Calculations on GaP₃Sb₂ (Immm, no. 71) with PET-OMat-S (machine-learned potential) yield an average volume per atom of 20.5 A^3/atom. Calculations on Fe₂Ge₄La₃ (C2/m, no. 12) with MACE-MPA-0 (machine-learned potential) yield an average volume per atom of 21.7 A^3/atom. With MS1, we obtain for AgMnRhSn (F4̄3m, no. 216) an average volume per atom of 16.3 A^3/atom. Calculations on YGa3 (Pm-3m) (-2% biaxial strain in the (001) plane) with r²SCAN yield an average volume per atom of 18.5 A^3/atom. Calculations on Ir₁₀TaV (Imm2, no. 44) with SG4 yield an average volume per atom of 14.2 A^3/atom. Calculations on BaHfO₆Pb₂ (F4̄3m, no. 216) with MACE-MPA-0 (machine-learned potential) yield an average volume per atom of 15.3 A^3/atom. Calculations on Na4Ga3Ge (Pmm2) with r²SCAN yield an average volume per atom of 26.3 A^3/atom. With r²SCAN, we obtain for Ga₂Pd₉Ta (P4/mmm, no. 123) an average volume per atom of 14.9 A^3/atom. With N12, we obtain for NbTe₄ (P4/mcc, no. 124) (under biaxial strain of +0.75% in the (100) plane) an average volume per atom of 28.5 A^3/atom. As measured, unstrained NbTe4 (P4/mcc) has a volume of 27.67 Å³/atom (diffraction). Calculations on rocksalt InP (Fm3̄m, no. 225) (under biaxial strain of -0.5% in the (001) plane) with r2SCAN-L yield an average volume per atom of 20.7 A^3/atom. As measured, unstrained InP (F-43m) has a volume of 25.03 Å³/atom (diffraction). With GGA-PBEsol, we obtain for Cu₇Pt₅ (Cm, no. 8) (under biaxial strain of -3% in the (001) plane) an average volume per atom of 12.8 A^3/atom. With GGA-PBEsol, we obtain for Ce₂CoGe (P2₁/m, no. 11) an average volume per atom of 20.5 A^3/atom.